First-principles data

## Sn5Te7 (P-3m1), Sb substituting for Sn (site 3 of 3), 5% Sb
DFT-LDA results
electronic density of states near the Fermi level (within about 0.4 eV): 0.503 states/eV per atom

## V2Cl3Br3 (P-62m)
DFT-LDA results
electronic density of states near the Fermi level (within about 0.4 eV): 0.668 states/eV per atom
spin polarization near the Fermi level: 73.89 %
maximum atom-resolved spin moment: 1.737 Bohr magnetons

## Sc4Co3RuC8 (I-42m)
r2SCAN meta-GGA results
electronic density of states near the Fermi level (within about 0.4 eV): 0.353 states/eV per atom
alloy formation enthalpy from the P4/nmm parent compounds ScRuC2 and ScCoC2: 5.226 meV/atom

## Gd3Ni3Al2Ga (Amm2)
v2-sregTM results
electronic density of states near the Fermi level (within about 0.4 eV): 0.713 states/eV per atom
spin polarization near the Fermi level: 1.38 %
maximum atom-resolved spin moment: 6.870 Bohr magnetons

## spinel CuCr2Se4
GGA-PBEsol results
electronic density of states near the Fermi level (within about 0.4 eV): 0.350 states/eV per atom
spin polarization near the Fermi level: 67.26 %
maximum atom-resolved spin moment: 2.599 Bohr magnetons
measured: ordered moment = 2.64 μB (single crystal, for Cr, polarized neutron diffraction)

## VZn3Ga3 (R-3m), Ni substituting for Zn, 1 in 12
BLYP results
electronic density of states near the Fermi level (within about 0.4 eV): 0.279 states/eV per atom

## W3GaAl3Ge2 (C2), cadmium-for-aluminum substitution (next to 3 Ga, 2 Ge and 5 W), 1 out of 9
rev-vdW-DF2 results
electronic density of states near the Fermi level (within about 0.4 eV): 0.317 states/eV per atom

## Ba2Au3Ge (Pmm2), Pd substituting for Au (next to 3 Au), 16.7% Pd
GGA-PBEsol results
electronic density of states near the Fermi level (within about 0.4 eV): 0.515 states/eV per atom

## Ta11Ru (C2/m), neutral tantalum vacancy (site 4 of 5), periodic cell with 24 atoms
HSE06 hybrid DFT results
electronic density of states near the Fermi level (within about 0.4 eV): 0.874 states/eV per atom

## Mg3Rh2PdIn3 (P-62m), neutral palladium-on-indium antisite defect, periodic cell with 27 atoms
HSE06 hybrid DFT results
electronic density of states near the Fermi level (within about 0.4 eV): 0.363 states/eV per atom

## Mg3Au (P63cm)
DFT-LDA results
electronic density of states near the Fermi level (within about 0.4 eV): 0.304 states/eV per atom

## ScHfPt (Pnma), neutral interstitial oxygen, periodic cell with 24 atoms
GGA-PBEsol results
electronic density of states near the Fermi level (within about 0.4 eV): 0.684 states/eV per atom

## CaPtPdGa2 (I-4m2), aluminum-for-gallium substitution, 1 out of 10
GGA-PBEsol results
electronic density of states near the Fermi level (within about 0.4 eV): 0.446 states/eV per atom

## Ti5Se8 (C2/m)
rev-vdW-DF2 results
electronic density of states near the Fermi level (within about 0.4 eV): 0.704 states/eV per atom

## ScZr2Al (P4/mmm), neutral Zr vacancy, 32-atom cell
GGA-PBEsol results
electronic density of states near the Fermi level (within about 0.4 eV): 0.996 states/eV per atom

## Sc3Ni8Sn (Cm), neutral Ni vacancy (site 1 of 4), 36-atom cell
HSE06 hybrid DFT results
electronic density of states near the Fermi level (within about 0.4 eV): 0.552 states/eV per atom

## Ti2Al5 (P-1)
BEEF-vdW results
electronic density of states near the Fermi level (within about 0.4 eV): 0.617 states/eV per atom

## Ca2In8Ga (Cmmm), germanium-for-indium substitution (site 3 of 3), 1 out of 24
DFT-LDA results
electronic density of states near the Fermi level (within about 0.4 eV): 0.459 states/eV per atom

## ScZrSi (P4/nmm), neutral zirconium-on-scandium antisite defect, periodic cell with 24 atoms
HISS results
electronic density of states near the Fermi level (within about 0.4 eV): 0.496 states/eV per atom

## LaY2Fe9 (R-3m), neutral Y vacancy, 36-atom cell
GGA-PBEsol results
electronic density of states near the Fermi level (within about 0.4 eV): 1.155 states/eV per atom
spin polarization near the Fermi level: -24.48 %
net μ_spin per cell: 48.74 Bohr magnetons
maximum atom-resolved spin moment: 2.257 Bohr magnetons

## Y3InS (Cmcm)
DFT-LDA results
electronic density of states near the Fermi level (within about 0.4 eV): 0.786 states/eV per atom

## Pt5ZnAl2 (Cmmm)
GGA-PBEsol results
electronic density of states near the Fermi level (within about 0.4 eV): 0.204 states/eV per atom

## Nb2VAu2 (I4/mmm), molybdenum-for-vanadium substitution, 1 out of 5
rMGGAC results
electronic density of states near the Fermi level (within about 0.4 eV): 0.666 states/eV per atom

## ZrCo6Ge6 (Immm), As substituting for Ge (site 3 of 3), 1 in 12
r2SCAN meta-GGA results
electronic density of states near the Fermi level (within about 0.4 eV): 0.578 states/eV per atom